DFT results

* LaNbN<sub>2</sub>Br<sub>2</sub> in Pmm2: PBEsol (remark: doubtful: it includes the strain energy of another functional's geometry) energy of formation -1.4 eV/atom
* GdGaO<sub>3</sub> in R3c: r2SCAN energy of formation -2.9 eV/atom
* fluorite-type PtAl<sub>2</sub> in Fm-3m: WC (remark: doubtful: it includes the strain energy of another functional's geometry) energy of formation -0.9 eV/atom; vs experiment: formation enthalpy = -252 kJ/mol (quoted from the de Boer and Pretorius compilations)
* Zn<sub>2</sub>NBr in Pnma: PBE energy of formation -0.4 eV/atom